| crystal | symmetry | case | theory | remark | result | lab value |
|---|---|---|---|---|---|---|
| HfZrSi2O8 | C222 | -1% uniaxial strain along [100] | DFT-PBE | - | cell volume per atom 11.6 A^3/atom | - |
| O5TaV | Cmmm | under an applied pressure of 6 GPa | DFT-r2SCAN | doubtful: the gap is so narrow that the bands may be crossed or inverted | computed E_gap 0.04 eV | - |
| α-quartz GeO2 | P3221 | at 1.5 GPa | rigid-ion Morse (force field) | without LO-TO splitting | highest Γ-point phonon frequency 1033 cm⁻¹ | GeO2 (P3121) at ambient pressure: highest zone-centre phonon 960 cm⁻¹ (Raman) |
| ClF2Na3 | C2/m | - | DFT-PBEsol | - | bulk elastic modulus 34 GPa | - |
| GaN3Sc2 | P-6m2 | P3m1-type order, 33% pairs of dissimilar atoms | DFT-PBEsol | - | total energy with respect to the P3m1 configuration with 17% unlike-atom pairs -6.892 meV/atom | - |
| Cl6CuK2Pb | Fm-3m | - | SevenNet-0 (machine-learned potential) | - | E_form -1.33 eV per atom | - |
| Fe6NiPt | P4/mmm | uniaxially strained by -1% along [100] | EAM (force field) | - | ΔE vs. the undeformed cell 0.790 meV/atom; σ (uniaxial, tension positive) -2.194 GPa | - |
| beta-Si3N4 | P63/m | - | DFT (LDA) | - | density 3.222 g/cm^3; nearest-neighbor distance averaged over all atoms 1.728 Å; unit-cell edge length a 7.590 Å; c lattice constant 2.898 Å; average Si-site bond length (4 nearest neighbors) 1.731 Å | density 3.2 g/cm³ (β, whisker), a = 7.604, c = 2.908 Å (β) |
| O6SnSrZr2 | Amm2 | - | DFT-PBE | - | cell volume per atom 14.8 A^3/atom | - |
| α-Ga2O3 | R-3c | +2% uniaxial strain along [0001] | AM05 | - | computed smallest direct gap 2.892 eV | unstrained Ga2O3 (α (corundum), R-3c): smallest direct gap 5.3 eV |
| copper(I) gallium oxide (CuGaO2) | R-3m | at the lattice parameters of CuAlO2 | DFT-PBEsol | without LO-TO splitting | highest Γ-point phonon frequency 791 cm⁻¹ | unstrained CuGaO2 (rhombohedral delafossite, R-3m): highest zone-centre phonon 729 cm⁻¹ (Raman spectroscopy) |
| Br2MoP2W | P-6m2 | - | PBE+D3(BJ) | - | cell volume per atom 18.0 A^3/atom | - |